[MACE-MPA-0 (machine-learned potential)] YZrB4 [P6/mmm, #191], 1 + 1 superlattice: atomic volume = 11.1 Å3/atom
[PBEsol] ordered Mg0.25Hg0.25Zn0.5O [Pmm2, #25]: atomic volume = 13.0 Å3/atom
[PBEsol] Cs2SnCd2Te4 [C2/m, #12]: atomic volume = 36.8 Å3/atom
[HSE06] ordered Cd0.6Hg0.4Se [I-4m2, #119], +2% uniaxial strain along [100]: atomic volume = 29.4 Å3/atom
[HSE06] CuAlSi2O6 [R32]: atomic volume = 8.2 Å3/atom
[HSE06] ordered GeS0.8Te0.2 [I-4m2, #119] (remark: doubtful: it relaxed to a cell whose proportions differ from the given one's by over 8%): atomic volume = 23.1 Å3/atom
[r2SCAN] BaSrAg2Se3 [Cm, #8]: atomic volume = 27.3 Å3/atom
[r2SCAN] ordered Mg0.6Zn0.4Se [I-4m2, #119]: atomic volume = 24.8 Å3/atom
[r2SCAN] B2 CoHf: atomic volume = 15.9 Å3/atom [measured: volume = 15.84 Å³/atom (diffraction)]
[MS0] ordered InP0.5Sb0.5 [R3m, #160]: atomic volume = 30.2 Å3/atom
[r2SCAN] Rb2Li2MgZnSe4 [C222]: atomic volume = 25.3 Å3/atom
[optB88-vdW] 1T-tantalum disulphide, +1.2% uniaxial strain along [11-20]: atomic volume = 19.8 Å3/atom [measured: unstrained TaS2 (Fmm2): volume = 35.06 Å³/atom (diffraction)]
[r2SCAN] BaSiF6 (barium fluosilicate) [R-3m, #166]: atomic volume = 13.0 Å3/atom [measured: volume = 13.08 Å³/atom (diffraction)]
[PET-MAD-S 1.6 (machine-learned potential)] Ca2OPo [P4/nmm, #129]: atomic volume = 23.7 Å3/atom
[PBEsol] Na2LiTaSSe3 [Cm, #8]: atomic volume = 38.2 Å3/atom
[HISS] CoAl (cobalt monoaluminide) [P213, #198]: atomic volume = 11.5 Å3/atom